Simulation summary

At the r2SCAN meta-GGA level, Cu4ZrS4 (I-42m) (+0.8% biaxial strain in the (110) plane) shows an out-of-plane strain ε⊥ for the (110) orientation of -0.603 %.

According to GGA-PBEsol, NaGeSb (P63mc) has an elastic modulus C44 of 12.90 GPa, a Poisson's ratio νH in the Hill approximation of 0.257, a polycrystalline P-wave velocity of 3.458 km s⁻¹, an aggregate shear-wave velocity VS of 1.977 km s⁻¹ and a ΘD (elastic) of 217.1 K.

At the HSE06 hybrid DFT level, BaAuO2 (C2/m) shows a computed min. direct gap of 3.046 eV.

According to rVV10, Zr2PtSe3STe2 (Cm) has a highest phonon frequency at q = 0 for the cell used in the calculation of 352.2 cm-1.

According to HSE06 hybrid DFT, NbN (I4_1md) (-2.4% biaxial strain in the (001) plane) has a computed min. direct gap of 1.261 eV.

According to HSE06 hybrid DFT, CsRb2KS2 (P-4m2) (+3.6% uniaxial strain along [100]) has a computed min. direct gap of 2.887 eV.

According to PBEsol+DMFT, NiCuN (P4/nmm) (at 12 GPa) has a largest long-lived d-shell local moment in the paramagnetic state of 0.128 Bohr magnetons, a maximum instantaneous local moment of a d shell of 1.138 Bohr magnetons and a quasiparticle mass enhancement factor m*/mb of 1.223.

At the HSE06 hybrid DFT level, wurtzite-derived Zn3MoN4 shows a computed band gap of 3.29 eV.

According to r2SCAN meta-GGA, LiAgGa2Se4 (I-4) has a computed band gap of 1.78 eV. Experimentally, Li0.5Ag0.5GaSe2 (alloy, I-42d) has a band gap of 2.2 eV.

According to AM05+U, ε-TiO (-0.8% biaxial strain in the (10-10) plane) has a volume of 10.5 A^3/atom. Experimentally, unstrained TiO (Fm-3m) has a volume of 9.89 Å³/atom (diffraction).

At the HISS level, FeCoNi2 (P4/mmm) (+2% biaxial strain in the (001) plane) (remark: doubtful: it relaxed to a cell whose proportions differ from the given one's by over 8%) shows a net magnetic moment μ of 1.74 μB/atom.

At the r2SCAN meta-GGA level, Pb3HgSeTe3 (Amm2) (remark: without LO-TO splitting) shows a highest Γ-point phonon frequency of 141 cm-1.

According to PET-OMAD-S (machine-learned potential), Ca2Zn2SiAs (P-6m2) has a Voigt–Reuss–Hill shear modulus of 35.16 GPa, a VRH Young's modulus of 86.77 GPa, an elastic modulus C11 of 130.2 GPa, an elastic modulus C12 of 42.45 GPa, an elastic modulus C13 of 29.79 GPa and an elastic modulus C33 of 61.80 GPa.

According to HSE06 hybrid DFT, AsGaO2S (P4mm) has an E_form of -0.95 eV per atom.

At the PET-OMat-S (machine-learned potential) level, MgPd5Al4 (P4/mmm) shows an E_form of -0.86 eV per atom.

At the GGA-PBEsol level, Hf2TiSiC4 (P3m1) (remark: doubtful) shows a total (electronic + ionic) dielectric constant of 21.1.